Task: estimate the HSEsol result for Be5Ga4B6S20 (I-4).
Answer: calculated lowest direct bandgap 3.57 eV, mass per unit volume 3.07 g/cm3 and ΔE vs. competing phases 9 meV/atom

Q: What does HSE06 give for Na3Bi3O8 (Pm)?
A: The calculated lowest direct bandgap is 2.61 eV.

Task: estimate the HSE06 result for RbBiCd2Se4 (P-3m1).
Answer: calculated lowest direct bandgap 1.99 eV

Q: What does HSE06 give for KCN (Pmmn)?
A: The calculated lowest direct bandgap is 7.14 eV.

Task: estimate the HSE06 result for AlRuO4 (C2/m).
Answer: calculated lowest direct bandgap 1.60 eV

Task: estimate the r²SCAN result for Cu2MnVS4 (P-42m).
Answer: calculated lowest direct bandgap 0.55 eV

Q: What does r²SCAN give for Na4P2O7 (P1)?
A: The calculated lowest direct bandgap is 5.36 eV.

Q: What does HSE06 give for defect chalcopyrite HgAl2Se4 (I-4)?
A: The calculated lowest direct bandgap is 2.46 eV.

Q: What does HSE06 give for Na5Te3 (I4/m)?
A: The calculated lowest direct bandgap is 0.33 eV.

Task: estimate the HSE06 result for KScO2 (R-3m).
Answer: calculated lowest direct bandgap 5.90 eV

Task: estimate the HSE06 result for BaZn2Sb2 (Pnma).
Answer: calculated lowest direct bandgap 0.27 eV

Q: What does HSE06 give for CsAuI2 (I-42m)?
A: The calculated lowest direct bandgap is 3.65 eV.

Task: estimate the r²SCAN result for SrPa2O6 (P-3m1).
Answer: calculated lowest direct bandgap 3.70 eV

Task: estimate the HSE06 result for Rb2(N3)Br (P4/mbm).
Answer: calculated lowest direct bandgap 5.23 eV

Task: estimate the HSE06 result for LiCaSb (F-43m).
Answer: calculated lowest direct bandgap 2.68 eV

Q: What does HSE06 give for Rb2PtS5 (P21/m)?
A: The calculated lowest direct bandgap is 1.92 eV.

Task: estimate the HSE06 result for BeHCl (Cmc21).
Answer: calculated lowest direct bandgap 7.03 eV

Task: estimate the HSE06 result for Li2CaCO4 (I-42m).
Answer: calculated lowest direct bandgap 7.36 eV

Task: estimate the HSE06 result for Rb3LuO3 (C2/m).
Answer: calculated lowest direct bandgap 3.46 eV and mass per unit volume 4.80 g/cm3

Q: What does HSE06 give for KHPOF5 (P21)?
A: The calculated lowest direct bandgap is 8.02 eV.

Task: estimate the r2SCAN+rVV10 result for PbSn2Br2F4 (C2/m).
Answer: calculated lowest direct bandgap 3.35 eV

In experiments on TlGaS2 (monoclinic, C2/c), the smallest direct gap is 2.62 eV (single crystal, low temperature, exciton peak plus estimated exciton binding energy, exciton absorption).
Q: What does HSE06 give for TlGaS2 (I4/mcm)?
A: The calculated lowest direct bandgap is 1.22 eV.

Task: estimate the PBE0 result for BeCO3 (P4122).
Answer: calculated lowest direct bandgap 9.07 eV and mass per unit volume 2.26 g/cm3

In the lab, RbIO3 (R3m) shows an optical gap of 4.0 eV (at an unstated temperature).
Q: What does HSE06 give for RbIO3 (R3m)?
A: The calculated lowest direct bandgap is 3.78 eV.

When Si (Fd-3m) is measured, the smallest direct gap is 3.48 eV.
Task: estimate the HSE06 result for Si (P6222).
Answer: calculated lowest direct bandgap 2.09 eV

Q: What does r²SCAN give for Ba2BC2N2(CN) (Cm)?
A: The calculated lowest direct bandgap is 1.75 eV.

Q: What does r²SCAN give for Li2PaAs2 (P-3m1)?
A: The calculated lowest direct bandgap is 0.36 eV.

Q: What does r2SCAN+U give for La2MnGaO6 (C2/m)?
A: The calculated lowest direct bandgap is 1.48 eV.

Task: estimate the r2SCANh result for K2InH2(BH4) (P21/m).
Answer: calculated lowest direct bandgap 1.69 eV, mass per unit volume 2.08 g/cm3 and ΔE vs. competing phases 25 meV/atom

Task: estimate the PBE0 result for BaLu2F8 (C2).
Answer: calculated lowest direct bandgap 9.72 eV, mass per unit volume 5.56 g/cm3 and ΔE vs. competing phases 77 meV/atom

Q: What does r2SCAN+rVV10 give for elpasolite Cs2AgBiCl6?
A: The calculated lowest direct bandgap is 3.16 eV.

Task: estimate the r²SCAN result for RbRuIO6 (Imma).
Answer: calculated lowest direct bandgap 0.63 eV